First-principles data

* hexagonal lithium zinc antimonide: PBE formation energy from the elements -0.37 eV/atom
* Co2BeGe2 (cobalt beryllium germanide) in #139: r2SCAN formation energy from the elements 0.12 eV/atom
* K2LiScSb2 (potassium lithium scandium antimonide) in #115: PBE0 formation energy from the elements -0.82 eV/atom
* high-pressure lithium cobalt phosphate: PBE formation energy from the elements -1.84 eV/atom
* Na3La2(BO3)3 in #38: r2SCAN formation energy from the elements -2.87 eV/atom
* KAuTe (potassium gold telluride) in #155: r2SCAN formation energy from the elements -0.75 eV/atom
* Hf2TaFe3Sb3 (hafnium tantalum iron antimonide) in #44: PBE formation energy from the elements -0.34 eV/atom
* Cu2Al3AsSe4 in #119: r2SCAN formation energy from the elements -0.71 eV/atom
* U2BeB (uranium beryllium boride) in #8: PBE formation energy from the elements -0.04 eV/atom
* YBS3 in #14: r2SCAN formation energy from the elements -1.43 eV/atom
* Mn2OsPdSb2 (manganese osmium palladium antimonide) in #115: PBE formation energy from the elements 0.02 eV/atom
* RbCaCl3 in R-3c: r2SCAN+rVV10 formation energy from the elements -2.64 eV/atom
* Ag2TeO6 in #12: r2SCAN formation energy from the elements -0.32 eV/atom
* GdPt3P (gadolinium platinum phosphide) in #129: r2SCAN formation energy from the elements -1.08 eV/atom
* BiAlIrO6 (bismuth aluminum iridium oxide) in #163: r2SCAN formation energy from the elements -1.60 eV/atom
* Sc2ZrSi2 (scandium zirconium silicide) in #127: r2SCAN formation energy from the elements -0.75 eV/atom
* Sr-Au-In compound SrAu2In in #63: PBE formation energy from the elements -0.58 eV/atom
* Mn3Rh3IrSb in R3m: r2SCAN+rVV10 formation energy from the elements -0.50 eV/atom
* SrCaCuH6 (strontium calcium copper hydride) in #129: r2SCAN formation energy from the elements -0.35 eV/atom
* cubic perovskite thallium manganese chloride: r2SCAN+rVV10 formation energy from the elements -1.52 eV/atom
* K4Ac7Cl25 (potassium actinium chloride) in #6: HSEsol formation energy from the elements -2.61 eV/atom
* Ti2Al5Si (titanium aluminum silicide) in #123: PBE formation energy from the elements -0.40 eV/atom
* Ti2Cl (titanium chloride) in #164: rev-vdW-DF2 formation energy from the elements -0.76 eV/atom
* Ni2TeO6 in #149: PBE formation energy from the elements -0.76 eV/atom
* nickel orthotellurate in #163: r2SCAN+U formation energy from the elements -1.20 eV/atom; vs experiment: Ni3TeO6 (R3): formation enthalpy = -1265 kJ/mol (powder, 298 K, transpiration vapour pressure)
* molybdenum(VI) oxide in #40: r2SCAN+rVV10 formation energy from the elements -2.06 eV/atom; vs experiment: MoO3 (Pnma): formation enthalpy = -745.3 kJ/mol (298 K, Kubaschewski thermochemical tables)
* EuCd(CO3)2 in #148: r2SCAN formation energy from the elements -1.92 eV/atom
* lithium nickel vanadate in #74: PBE+U formation energy from the elements -2.11 eV/atom
* CoGeO3(OH) in Pm, no spin: r2SCAN formation energy from the elements -1.44 eV/atom
* CsCuO (cesium copper oxide) in #63: r2SCAN formation energy from the elements -1.07 eV/atom
* Ba2LaTaO6 (barium lanthanum tantalum oxide) in #12: r2SCAN formation energy from the elements -3.39 eV/atom
* CuGaSi2As4 in #121: r2SCAN+rVV10 formation energy from the elements -0.17 eV/atom